First-principles data

Crystal  Symmetry  Case  Theory  Remark  Result  observed
SnS2  P21/c  -  rev-vdW-DF2  -  hole eff. mass (directional harmonic avg.) 0.532 m_0  -
Hg5Sn2S7  C2/m  at 2 GPa  r2SCAN meta-GGA  -  atomic volume 21 Å3/atom  -
Sb2CrO2S3  I4/mmm  spins ferromagnetic  DFT (PBEsol)  -  lattice parameter along the a axis 3.592 Å; cell parameter along the c axis 19.32 Å; calculated density 5.644 g/cc; average nearest-neighbour interatomic distance 2.284 Å  -
tetragonal LiZn₂AlSe₄ (lithium zinc aluminum selenide)  I4̄  -  DFT (PBEsol)  -  atomic volume 22 Å3/atom  -
rhombohedral intermetallic AgNi₇  R3̄m  -  DFT (PBEsol)  -  atomic volume 11 Å3/atom  -
Ga6As3P2Sb  Cm  +1% uniaxial strain along [001]  DFT-LDA  doubtful: the gap is so narrow that the bands may be crossed or inverted  calculated min. direct gap 0.289 eV  -
Cs2LiRhF6  Fm-3m  on the lattice of Rb2LiRhF6  HSE06 hybrid DFT  -  calculated min. direct gap 4.462 eV; median ħω of optical transitions 14.77 eV  -
L12 Mn3Ge  Pm-3m  +1.6% biaxial strain in the (111) plane  DFT (PBEsol)  -  DOS within ~0.2 eV of E_F 1.177 states/eV per atom; average v_F 1.817 10⁵ m/s; spin polarisation near the Fermi level 57.44 %; maximum local spin moment 1.704 Bohr magnetons; energy relative to the unstrained structure 7.551 meV per atom; average of the two in-plane principal stresses (tension taken as positive) 6.443 GPa  unstrained Mn3Ge (Pm-3m): ordered moment 0.87 μB (powder, for Mn, saturation magnetisation per Mn)
orthorhombic Mn₃B₄ (manganese boride)  Immm  (010) biaxial strain, ε = -1%  DFT (PBEsol)  -  lattice parameter along the a axis 2.888 Å; b lattice parameter 2.954 Å; cell parameter along the c axis 12.50 Å; calculated density 6.478 g/cc; average nearest-neighbour interatomic distance 1.895 Å; shortest bond length from B to its first coordination sphere 1.691 Å  Mn3B4 (Immm): a = 2.96, b = 3.032, c = 12.86 Å (diffraction, on the paper's own axes); unstrained Mn3B4 (Immm): density 6.12 g/cm³
CoCu2Al4  C2/m  +3% biaxial strain in the (001) plane, other dimensions held  MACE-MPA-0 (machine-learned potential)  -  energy relative to the unstrained structure 18.08 meV per atom; average of the two in-plane principal stresses (tension taken as positive) 6.553 GPa  -
trigonal Ca₃Mg₂Au₂P₄ (calcium magnesium gold phosphide)  P3̄m1  -  MACE-MPA-0+D3(BJ) (machine-learned potential)  -  incompressibility 82 GPa  -
cubic intermetallic Pt₇Sn  Fm3̄m  -  GFN1-xTB (tight binding)  -  atomic volume 17 Å3/atom  -
cubic Rh₂CuGe (rhodium copper germanide)  Fm3̄m  -  SevenNet-0 (machine-learned potential)  -  isotropic aggregate V_P 4.684 km s⁻¹; transverse elastic wave velocity in the polycrystal 1.470 km s⁻¹; elastic-constant Debye temperature T_D 209.1 K  -
orthorhombic ZrS₃ (zirconium sulfide)  Cmcm  -  r²SCAN+D3(BJ)  doubtful  hole eff. mass (directional harmonic avg.) 1.247 m_0  ZrS3 (P21/m): hole mass 0.49 m_e (along a, nano-ARPES)
rhombohedral MnCoF₆ (manganese cobalt fluoride)  R3̄  -  HISS  -  calculated min. direct gap 3.210 eV; maximum local spin moment 2.747 Bohr magnetons  -
monoclinic As₅S₃SbSe₆  Cm  -  r²SCAN+D3(BJ)  -  calculated min. direct gap 0.749 eV  -
CSe2  P42/mnm  -  GLLB-SC  doubtful  hole eff. mass (directional harmonic avg.) 1.871 m_0  -
HfS₂Se₂Sn  -  sheet  r2SCAN meta-GGA  without LO-TO splitting  highest optical phonon frequency at Γ 318 1/cm  -
tetragonal As₄Cd₂GeSn  I4̄2m  [110]–[001] shear strain: +1.5%  r2SCAN meta-GGA  -  DOS within ~0.2 eV of E_F 0.069 states/eV per atom; energy relative to the unstrained structure 0.664 meV per atom; σ_shear 0.525 GPa  -
tetragonal Ca₂CrO₄ (calcium chromium oxide)  I4/mmm  [110]–[001] shear strain: +4.5%  SevenNet-l3i5 (machine-learned potential)  -  energy relative to the unstrained structure 4.693 meV per atom; σ_shear 2.764 GPa  -
YCrO3  Pnma  -0.8% uniaxial strain along [100]  r²SCAN+rVV10  not the ground state  hole eff. mass (directional harmonic avg.) 2.588 m_0; maximum local spin moment 2.821 Bohr magnetons  unstrained YCrO3 (orthorhombic perovskite, Pnma): ordered moment 3 μB (for Cr, neutron diffraction)
monoclinic CaGe₂O₅  -  [100]–[010] shear strain: +1.8%  PET-MAD-S 1.6 (machine-learned potential)  -  energy relative to the unstrained structure 0.665 meV per atom; σ_shear 1.043 GPa  -
Ba3Pb2Si2  Immm  -  DFT (PBEsol)  -  E_f -0.5 eV per atom  -
monoclinic GeNi₂Si₃Zr₃  Cm  -  PET-OMat-S (machine-learned potential)  -  incompressibility 147 GPa  -